Computed values

formula & symmetry & system & method & remark & result & measured \\
\hline
MoCoGe4 & Pmc21 & - & r2SCAN+rVV10 & - & theoretical band gap 0.00 eV & - \\
trigonal MnPbTeO$_{6}$(11$\bar{2}$0) & P312 & 5.1 Å thick film & HSE06 & not the ground state & mean distance to the nearest neighbour 1.849 Å; distance between the film's outermost nuclei 4.645 Å; shortest distance between two atoms 1.688 Å & - \\
hexagonal SrIrO$_{3}$ & P6$_{3}$mc & - & vdW-DF-cx & - & density of states within about 0.4 eV of the Fermi level 0.441 states/eV per atom & - \\
rhombohedral KTlCl$_{2}$(11$\bar{2}$0) & R3m & 10.8 Å thick film & BLYP & doubtful: it includes the strain energy of another functional's geometry & surface energy 0.12 J/m2 & - \\
Fe$_{2}$UB$_{6}$ & Immm, No. 71 & Se atom occupying a B lattice site (SeB) (3-fold site), 1 of 18 replaced & PET-OMat-S (machine-learned potential) & - & substitution energy 5.33 eV & - \\
tetragonal BaIrPtGa$_{2}$(100) & P4/nmm & 8.7 Å thick film & HSE06 & doubtful: it includes the strain energy of another functional's geometry & surface energy 1.02 J/m2 & - \\
alpha-SnO & - & 2D slab, 2-layer slab & r2SCAN & - & ionization potential 4.69 eV & SnO (P4/nmm): ionisation energy = 4.65 eV (film, p-type, measured in air, photoelectron spectroscopy in air) \\
rhombohedral GaF$_{3}$ & R$\bar{3}$m & - & LDA & - & bulk modulus 133 GPa & GaF3 (R-3c): bulk modulus = 28 GPa (powder, angle-dispersive X-ray diffraction up to 10 GPa) \\
trigonal SnW$_{3}$Se$_{8}$ & P$\bar{3}$m1 & - & rSCAN & - & density of states within about 0.4 eV of the Fermi level 0.518 states/eV per atom & - \\
Pd2SnP & Pnma & - & PET-MAD-S 1.6 (machine-learned potential) & - & shear modulus (Hill average) 36.00 GPa; Young's modulus (Hill average) 97.69 GPa; Poisson's ratio (Hill average) 0.357; longitudinal speed of sound in a polycrystal 4.385 km/s; transverse speed of sound in a polycrystal 2.068 km/s; elastic Debye temperature 265.0 K & - \\
Hg6SSe5 & Cm & - & HSEsol & - & theoretical gap between filled and empty levels 0.099 eV & - \\
Sc2NbB6 & P6/mmm & - & PBEsol & - & formation energy -0.96 eV/atom & - \\
monoclinic Sn$_{4}$S$_{5}$SeTe$_{2}$ & Pm & Cl incorporated on the S sublattice (Cl$_{S}$) (site 5 of 5), 1/10 substitution & vdW-DF2 & doubtful: it includes the strain energy of another functional's geometry & substitution energy -1.01 eV & - \\
tetragonal WSiO$_{4}$ & I$\bar{4}$m2 & - & r2SCAN & doubtful: the cell and its end members may not have kept one structure & energy of mixing from WO2 and SiO2 in the I41/amd structure 257.5 meV/atom & - \\
CsCl-type USb(110) & - & 10.4 Å thick film & MACE-MPA-0 (machine-learned potential) & - & surface energy 0.73 J/m2 & - \\
rhombohedral PtAl$_{4}$Si(10$\bar{1}$0) & R$\bar{3}$m & 3.7 Å thick film & HSE06 & doubtful: it includes the strain energy of another functional's geometry & surface energy 1.38 J/m2 & - \\
TeO3 & P6322 & - & r2SCAN & - & lattice constant a 4.769 Å; lattice constant c 4.450 Å & - \\
monoclinic Ca$_{2}$MnTaO$_{6}$ & P2$_{1}$/m & neutral vacant Ta site (Va$_{Ta}$), 40-atom simulation cell & r2SCAN & - & mean outward shift of the defect site's first shell of neighbours 0.202 Å; largest shift of a host atom 0.454 Å & - \\
Ge2NdRh2 & I4/mmm & (1 0 0) slab, 6.2 Å thick layer & PBEsol & - & mean distance to the nearest neighbour 2.547 Å; distance between the film's outermost nuclei 4.273 Å; shortest distance between two atoms 2.379 Å & - \\
orthorhombic Ba$_{2}$Sc$_{2}$O$_{5}$ & Pbam & Sr incorporated on the Ba sublattice (Sr$_{Ba}$), 1/8 substitution & r2SCAN+rVV10 & - & substitution energy 0.02 eV & - \\
Ti2WNi & Fm-3m & Hf substituting for Ti, 1 in 16 & HSE06 & - & substitution energy 0.41 eV & - \\
Mg3V2O8 & Cmce & H substituting for O (site 1 of 3), 1 in 16 & PBEsol & - & net spin moment of the cell 1 μB; largest spin moment on one atom 0.583 μB & - \\
rhombohedral HgSnBi$_{2}$ & R$\bar{3}$m & - & PET-OMat-S (machine-learned potential) & doubtful: it relaxed to a cell whose proportions differ from the given one's by over 8%; without LO-TO splitting & highest zone-center phonon 104 cm-1 & - \\
orthorhombic Ta$_{13}$W$_{3}$ & Amm2 & - & r2SCAN & - & lattice constant a 6.536 Å; lattice constant b 9.258 Å; lattice constant c 9.300 Å & - \\
orthorhombic HfZrSn(001) & Pnma & 13.6 Å thick film & r2SCAN & - & density of states within about 0.2 eV of the Fermi level 0.878 states/eV per atom & - \\
cubic Li$_{2}$NiIn & F$\bar{4}$3m & - & PBEsol & - & volume 14.3 Å³/atom & - \\
UAsSb & P4/nmm & neutral U vacancy, 24-atom cell, from the pure elements & PET-OMat-S (machine-learned potential) & - & formation energy 3.49 eV & - \\
monoclinic IrIn & C2/m & - & HSE03 & - & theoretical band gap 0.00 eV & - \\
rhombohedral Au$_{4}$Zn(10$\bar{1}$1) & R$\bar{3}$m & 10.0 Å thick film & HISS & - & work function 4.82 eV & - \\
orthorhombic Sc$_{5}$As$_{2}$Se$_{2}$ & Cmce & vanadium incorporated on the Sc sublattice (next to 4 As and 2 Se), 1/20 substitution & PBEsol & - & density of states within about 0.4 eV of the Fermi level 0.701 states/eV per atom & - \\
TaIr3 & R-3m & (0001) surface, 17.8 Å film & LDA & doubtful: it includes the strain energy of another functional's geometry & surface energy 3.49 J/m2 & - \\
orthorhombic VCu$_{5}$Al$_{2}$ & Pmmm & - & r2SCAN+rVV10 & - & density of states within about 0.4 eV of the Fermi level 0.287 states/eV per atom; largest spin moment on one atom 1.974 μB & - \\